Experimentally, Al2SiO5 (P-1) has a volume of 9.14 Å³/atom (diffraction). kyanite (Al$_2$SiO$_5$) (P-1) was studied in r2SCAN, where its volume per atom equals 9.2 Å³ per atom.
Within r2SCAN, MnRhBe$_2$ (Fm-3m) is found to have a volume per atom of 10.6 Å³ per atom.
Ag$_2$HgSiSeS$_3$ (Cm) was studied in r2SCAN, where its volume per atom equals 23.1 Å³ per atom.
Within r2SCAN+rVV10, KAlTe$_2$ (I4/mcm) is found to have a volume per atom of 31.7 Å³ per atom.
LiSi$_2$P$_3$ (Cc) was studied in LAK, where its volume per atom equals 19.1 Å³ per atom.
Within r2SCAN+rVV10, NaMnO$_4$ (P2$_1$/c) is found to have a volume per atom of 13.4 Å³ per atom.
In experiments on Nb5Sb4 (I4/m), the volume is 21.02 Å³/atom (diffraction). Within r2SCAN, Nb$_5$Sb$_4$ (I4/m) is found to have a volume per atom of 21.5 Å³ per atom.
chalcopyrite BeSiAs$_2$ was studied in r2SCAN, where its volume per atom equals 18.9 Å³ per atom.
Within r2SCAN, LiSr2Bi2O6 (P21) is found to have a volume per atom of 15.3 Å³ per atom.
Within r2SCAN, CaMnFeGe$_2$ (I-4m2) is found to have a volume per atom of 18.0 Å³ per atom.
Within r2SCAN, Fe5Ni2 (I4/mmm) is found to have a volume per atom of 11.5 Å³ per atom.
Sc$_2$O$_2$Se (P6$_3$/mmc) was studied in r2SCAN, where its volume per atom equals 14.3 Å³ per atom.
Within HSE06, BaSnS$_3$ (Pnma) is found to have a volume per atom of 24.7 Å³ per atom.
Fe$_5$GeB$_2$ (I4/mcm) was studied in r2SCAN, where its volume per atom equals 10.3 Å³ per atom.
Within r2SCAN, Sc$_3$S (Cmcm) is found to have a volume per atom of 20.0 Å³ per atom.
Li3MoO4 (P-1) was studied in r2SCAN, where its volume per atom equals 9.0 Å³ per atom.
Within r2SCAN+rVV10, Mg$_2$Al$_2$Te$_2$S$_3$ (P-3m1) is found to have a volume per atom of 24.0 Å³ per atom.
Within HSEsol, K$_2$MgSiSe$_4$ (C2) is found to have a volume per atom of 29.8 Å³ per atom.
Ca$_3$AlAs$_3$ (Pnma) was studied in HSE06, where its volume per atom equals 24.7 Å³ per atom.
Within r2SCAN+U+rVV10, SrCuO2 (Cmcm) is found to have a volume per atom of 14.1 Å³ per atom.
Within r2SCAN, Ti$_4$PbC$_3$ (R-3m) is found to have a volume per atom of 12.8 Å³ per atom.
Within r2SCAN, BeGeAsP (Cc) is found to have a volume per atom of 18.6 Å³ per atom.
Li$_2$Ba$_2$CeO$_5$ (C2/m) was studied in HSE06, where its volume per atom equals 15.0 Å³ per atom.
When SrRh6As4 (P-6m2) is measured, the volume is 15.66 Å³/atom (diffraction). Within r2SCAN, SrRh$_6$As$_4$ (P-6m2) is found to have a volume per atom of 15.8 Å³ per atom.